Simulation summary

hcp Cd was studied in vdW-DF-cx, where its cell volume per atom equals 21.1 Å^3/atom. When it is measured, the volume is 21.59 Å³/atom (diffraction). RbH2PO4 in I-42d was studied in PBE0, where its ΔE_f equals -1.90 eV/atom. Experimentally, it has a formation enthalpy of -1569.7 kJ/mol, or -2.0336 eV/atom (298 K). ZnAl2O4 spinel in Fd-3m was studied in HSE, where its theoretical electronic band gap equals 5.98 eV. Within GGA-PBEsol, tetragonal Nb5Ge3 is found to have a cell volume per atom of 16.3 Å^3/atom. Be in P63/mmc was studied in vdW-DF3-opt2, where its aggregate shear modulus equals 158 GPa, its Young's modulus of a randomly oriented polycrystal equals 332 GPa, its Poisson's ratio of a randomly oriented polycrystal equals 0.0500, its C11 equals 310 GPa, its C12 equals 25.5 GPa and its C13 equals 13.7 GPa. When it is measured, the shear modulus is 150 GPa (polycrystal), the Young's modulus is 303 GPa (fiber), the Poisson's ratio is 0.08, the C11 is 288.8 GPa (hcp, single crystal, 298 K), the C12 is 26.7 GPa (hcp, single crystal) and the C13 is 14 GPa (hcp, single crystal, 298 K). C15 ZrFe2 was studied in revPBE, where its spin contribution to the Zr magnetic moment equals 0.47 μ_B and its spin contribution to the Fe magnetic moment equals 2.00 μ_B. As measured, ZrFe2 (Fd-3m) has an ordered moment of -0.32 μB (single crystal, for Zr, 4.2 K, polarized and unpolarized neutron diffraction) and an ordered moment of 2.11 μB (for Fe, leaving out a diffuse negative magnetisation, at 4.2 K, by polarised neutron diffraction, on a single crystal). Within BLYP, CaMn2O4 in Pbcm is found to have a longitudinal wave velocity v_l of 5.02 km s⁻¹, a transverse sound velocity of 3.25 km s⁻¹ and a Debye temperature θ_D of 438 K. Within r2SCAN0, TlPbI3 in Cmcm is found to have a lattice constant a of 4.659 Å, a cell length b of 15.257 Å and a cell length c of 11.860 Å. Experiment gives it a = 4.625, b = 14.885, c = 11.857 Å (diffraction, on the paper's own axes). Within HSE06+D3, Na3Sn2ClF6 in R-3c is found to have a lattice constant a of 5.656 Å and a cell length c of 42.400 Å. Experiment gives it a = 5.741, c = 43.503 Å (296 K, X-ray diffraction). Within r2SCAN+D4, BaV6O11 in P63/mmc is found to have a magnetization M of 0.56 Bohr magnetons per atom. perovskite CsCaCl3 was studied in revTPSS, where its lattice constant a equals 5.434 Å. In the lab, it shows a = 5.396 Å (perovskite). EuGa2Se4 in Fddd was studied in r2SCAN0, where its theoretical min. direct gap equals 3.31 eV. Within HSEsol, rock salt EuS is found to have a ΔE_f of -2.37 eV/atom. When it is measured, the formation enthalpy is -451.9 kJ/mol (cubic, 298 K). Within vdW-DF-cx, rhombohedral GeTe is found to have a cell volume per atom of 26.6 Å^3/atom. Experiment gives GeTe (Fm-3m) a volume of 27.16 Å³/atom (diffraction). Within GGA-PBEsol, Bi2Ge3O9 in P63/m is found to have a theoretical min. direct gap of 2.96 eV. Bi2CdS4 in C2/m (on the r2SCAN+rVV10 structure) was studied in G0W0@PBE, where its theoretical electronic band gap equals 1.86 eV. ScAu2 in I4/mmm (using the r²SCAN-relaxed structure) was studied in RPA, where its ΔE_f equals -0.83 eV/atom. When it is measured, the formation enthalpy is -250.2 kJ/mol (high-temperature direct synthesis calorimetry). Within r2SCAN0, β-Bi2Mo2O9 is found to have a theoretical min. direct gap of 4.94 eV. Experimentally, it has a band gap of 3.1 eV. Within LAK, matlockite-type BiOI is found to have a ΔE_f of -1.00 eV/atom. cubic CaZrO3 was studied in rev-vdW-DF2, where its ΔE_f equals -3.31 eV/atom. When CaZrO3 (Pnma) is measured, the formation enthalpy is -1776 kJ/mol (powder, 298.15 K, hydrofluoric acid solution calorimetry). Within MACE-MPA-0 (a learned potential that was trained on PBE), at its own relaxed structure and not DFT's, Cr3Si in Pm-3n is found to have a ΔE_f of -0.33 eV/atom. In experiments on Cr3Si (Pm-3n), the formation enthalpy is -33.7 kcal/mol (298 K). full-Heusler Pd2MnSn was studied in RPBE, where its magnetization M equals 1.06 Bohr magnetons per atom. Measurements on it find a saturation moment per atom of 1.05 μB. Heusler Co2TiAl in Fm-3m was studied in rev-vdW-DF2, where its cell volume per atom equals 12.2 Å^3/atom. Ca2Mg5Si8O22(OH)2 in C2/m was studied in B3LYP, where its high-frequency dielectric constant equals 2.53.